Calculations on LiN₄ReSr₂ (P2₁/m) with r²SCAN+rVV10 yield a shear modulus of 47 GPa and a Young's modulus of 120 GPa.
Calculations on As₂CuGa₃Te₂ (P4̄m2) with r2SCAN meta-GGA yield a shear modulus of 36 GPa and a Young's modulus of 92 GPa.
As measured, SiO2 (P3121) has a shear modulus of 44.3 GPa (295 K, Voigt-Reuss-Hill average of measured elastic constants). As measured, SiO2 (amorphous) has a Young's modulus of 70 GPa (293 K). Calculations on silica (SiO₂) (I4̄2d) with r2SCAN meta-GGA yield a shear modulus of 32 GPa and a Young's modulus of 68 GPa.
With r2SCAN meta-GGA, we obtain for weberite-type O₇TaY₃ (C222₁) a shear modulus of 87 GPa and a Young's modulus of 218 GPa.